Compound	Space group	System	experiment	Functional	Computed bandgap energy [eV]
La2Sb	I4/mmm	(100) surface, 9.3 Å film	bulk La2Sb (I4/mmm): band gap 0 eV (a metal, no gap)	r2SCAN	0.00
ordered SnS0.5Te0.5	R-3m	(11-20) surface plane, slab thickness = 4.3 Å	-	HSE06	1.63
ordered In0.5Ga0.5P	P3m1	(11-20) surface plane, slab thickness = 4.0 Å	bulk In0.5Ga0.5P (phase not stated): band gap 1.8 eV	HSE06@PBE	2.60
ordered ZnS0.4Se0.4Te0.2	I-4m2	(100) surface plane, slab thickness = 8.1 Å	-	HSE06	2.45